DFT results

| Crystal | Space group | System | Functional | Remark | Atomic volume [Å3/atom] | expt. |
|---|---|---|---|---|---|---|
| carbon bisulfide | Pbcn | - | MACE-MPA-0+D3(BJ) (machine-learned potential) | - | 25.8 | - |
| V7Co | Pm-3 | - | r²SCAN | - | 12.9 | - |
| Cr2Te3 | R-3 | - | SevenNet-0 (machine-learned potential) | - | 25.2 | Cr2Te3 (P-31c): volume 24.27 Å³/atom (diffraction) |
| Ti3Co4 | I4/mmm | - | PET-OMat-S (machine-learned potential) | - | 13.0 | - |
| Sr4Zn3Si | Pmm2 | - | PET-MAD-S 1.6 (machine-learned potential) | - | 30.5 | - |
| CdZnSe2 | Pna21 | - | GGA-PBEsol | - | 25.1 | - |
| Mn4GaC2As | P-6m2 | NM calculation | BEEF-vdW | - | 11.1 | - |
| FeRh2Se4 | P-1 | - | HSE | doubtful: the cell isn't fully relaxed | 19.4 | - |
| Ca3As2 | P63/mmc | - | HSE | - | 33.1 | - |
| stannous sulfide | P21/m | - | LDA | - | 22.3 | SnS (Pnma): volume 24.54 Å³/atom (diffraction) |
| LaAgPb | P63mc | - | HSE | - | 27.6 | - |
| TaRu8 | I4/mmm | - | PET-OMat-S (machine-learned potential) | - | 14.3 | - |
| VNiGa | P63/mmc | - | r2SCAN+rVV10 | - | 12.4 | - |
| carbon dioxide | Cmce | at p = 2 GPa | rVV10 | - | 12.3 | CO2 (Pa-3) at ambient pressure: volume 14.82 Å³/atom (150 K, diffraction) |
| Lu2TaNbN4O2 | Pm | - | GGA-PBEsol | - | 12.6 | - |
| Co3RuAg6Cu6 | Pm | +0.5% uniaxial strain along [100] | PET-OMat-S (machine-learned potential) | - | 14.2 | - |
| MgMn2C | R3m | - | r2SCAN+rVV10 | - | 12.4 | - |
| Cd2Pb2SnSe5 | I4/mmm | at 4 GPa | PET-OMAD-S (machine-learned potential) | - | 24.0 | - |
| MgScCuZn | P4/nmm | - | PET-MAD-S 1.6 (machine-learned potential) | - | 17.2 | - |
| InAlS2Se | Cmc21 | - | HSE06+D3 | - | 23.6 | - |
| ilmenite-type ZnSiO3 | R-3 | +3.6% uniaxial strain along [0001] | rigid-ion Morse (force field) | - | 9.3 | unstrained ZnSiO3 (C2/c): volume 11.05 Å³/atom (diffraction) |
| Hf2TlC | P63/mmc | - | PET-OMat-S (machine-learned potential) | - | 18.0 | - |
| BaAl2ZrO6 | P4/mmm | - | SevenNet-0 (machine-learned potential) | - | 10.9 | - |
| InGa2 | I4/mmm | - | LDA | - | 19.7 | - |
| In2Al2PAs3 | Cmm2 | +1.5% biaxial strain in the (001) plane | PBEsol+D3(BJ) | - | 24.3 | - |
| MnCoGe | P63/mmc | - | GGA-PBEsol | - | 11.7 | - |
| 2H-germanium carbide | - | ε_biax = -0.75% in the (0001) plane | LDA | - | 11.5 | - |
| InAl5As3P3 | P3m1 | at p = 1.5 GPa | r²SCAN | - | 22.1 | - |
| K2NiF4-type distrontium stannate | I4/mmm | [110] axis strained uniaxially by -2% | rigid-ion Morse (force field) | - | 14.9 | - |
| Cu5HF4 | R-3m | - | PET-MAD-S 1.6 (machine-learned potential) | - | 9.9 | - |
| CdBi2S4 | R-3m | - | PET-MAD-S 1.6+D3(BJ) (machine-learned potential) | - | 24.1 | - |
| chalcopyrite-type zinc tin antimonide | - | [100] axis strained uniaxially by +1.5% | LDA | - | 30.2 | - |